Compound & Symmetry & System & Theory & Remark & Result & lab value \\
\hline
CdZnGa4O8 & F-43m & -1.2% uniaxial strain along [110] & DFT-PBEsol & - & cell volume per atom 10.9 Å3/atom & - \\
SnC7 & P-43m & on the lattice of GeC7 & revPBE & - & hole effective mass (harmonic mean over directions) 0.375 m_e & - \\
TiW & Cmmm & - & DFT (LDA) & without LO-TO splitting & highest phonon wavenumber at q = 0 (without LO–TO splitting) 249 cm⁻¹ & - \\
Bi2InSbTe6 & R3m & -1.2% biaxial strain parallel to (0001) & PBE+D3(BJ) & - & cell volume per atom 31.8 Å3/atom & - \\
ZrS2 & Fm-3m & - & DFT-PBE & without LO-TO splitting & highest phonon wavenumber at q = 0 (without LO–TO splitting) 257 cm⁻¹ & ZrS2 (P-3m1): highest zone-centre phonon 335 cm⁻¹ (Raman at room temperature) \\
Mn2CoPtNi12 & I4/mmm & - & DFT-PBEsol & - & calculated band gap E_g 0.00 eV & - \\
GeSi2N4 & Imma & under +3.38% shear between [010] and [001] & WC & - & E_strain 9.015 meV atom⁻¹; τ 9.584 GPa & - \\
SnGeC6 & P-42m & at 6 GPa & GFN1-xTB (tight binding) & - & cell volume per atom 8.7 Å3/atom & - \\
Na2TiMn3O8 & Cc & - & PBE+U & - & largest atomic spin magnetic moment 3.930 μB & - \\
GeSi3O8 & Immm & uniaxial [010] strain of -3% & DFT-PBEsol & - & cell volume per atom 8.0 Å3/atom & - \\
CuPt-ordered InGaSb2 & - & +0.75% biaxial strain parallel to (0001) & DFT-PBEsol & - & E_strain 0.992 meV atom⁻¹; avg. in-plane stress (+ = tension) 0.700 GPa & - \\
dicopper tin trisulfide & Cm & ordered, space group Cm & PET-OMAD-S (machine-learned potential) & - & polycrystalline transverse sound velocity 1.861 km s⁻¹; Debye temperature Θ_D from the average sound velocity 232.4 K & Cu2SnS3 (phase not stated): Debye temperature 214 K \\
SbGaPAs & R3m & - & DFT-PBE & without LO-TO splitting & highest phonon wavenumber at q = 0 (without LO–TO splitting) 331 cm⁻¹ & - \\
ZrCrN2 & P4/mmm & - & DFT (LDA) & - & cell volume per atom 10.3 Å3/atom & - \\
Ca3Gd4Pt4Sn13 & P4/m & - & PBE+U & - & E_f -0.67 eV atom⁻¹ & - \\
Sn2GeSi3N8 & Pm & - & SevenNet-l3i5 (machine-learned potential) & without LO-TO splitting & highest phonon wavenumber at q = 0 (without LO–TO splitting) 955 cm⁻¹ & - \\
Tl2OsCl3Br3 & Fmm2 & +3.6% biaxial strain parallel to (001) & DFT-PBE & - & net magnetic moment μ 0.22 μB/atom & - \\
NbTaAl10 & R-3 & - & DFT-r2SCAN & - & E_f -0.24 eV atom⁻¹ & - \\
Mo2Co & I4/mcm & - & SevenNet-0 (machine-learned potential) & - & softest optical mode frequency at q = 0 (negative if unstable) 89.19 cm⁻¹ & - \\
WMoSTe3 & Pmc21 & - & rev-vdW-DF2 & doubtful & hole effective mass (harmonic mean over directions) 1.651 m_e & - \\
ScGe2SbTe5 & P3m1 & - & DFT (LDA) & - & cell volume per atom 28.0 Å3/atom & - \\
hexagonal Laves phase ZrOs2 & - & 1.5 GPa & DFT-PBE & - & density of states N(E) averaged over approximately E_F ± 0.4 eV 0.914 states/eV per atom & - \\
TmFeBi3 & Pbcm & - & DFT-PBE & - & E_f -0.16 eV atom⁻¹ & - \\
TaNbO5 & Pmn21 & -1.5% uniaxial strain along [001] & DFT-r2SCAN & - & cell volume per atom 13.9 Å3/atom & - \\